wurtzite-stannite Ag2HgSnSe4, +2% uniaxial strain parallel to [010] by SOGGA => E_strained − E_unstrained 1.205 meV atom⁻¹, applied uniaxial stress (σ > 0 for tension) 0.740 GPa
KAgH3 [I4/mmm] by r²SCAN (remark: doubtful) => average first-shell bond length around the Ag site 1.707 angstrom
ordered In0.75Ga0.25Te [Pmmm], -1.6% uniaxial strain parallel to [010] by r²SCAN => DOS within ~0.2 eV of EF 0.416 states/eV per atom, E_strained − E_unstrained 1.701 meV atom⁻¹, applied uniaxial stress (σ > 0 for tension) -1.285 GPa
CoVO3F [Cmc21] by PBE+U => magnetic moment 0.00 μ_B/atom
ordered Ta0.5Nb0.5B2 [Cmmm] by r2SCAN+SOC => ΔEf -0.72 eV atom⁻¹
HfFe2Ge [Fm-3m] by TASK => mh* (harmonic average over directions) 0.302 m_e
L12 CoPt3, (110)-plane biaxial strain: +2%, cell clamped out of plane by AM05 => magnetic moment 0.74 μ_B/atom [measured: unstrained Co0.25Pt0.75 (Pm-3m): saturation moment per atom 0.61 μB]
Cu3IrAl8 [Pm-3m] by r²SCAN => ΔEf -0.35 eV atom⁻¹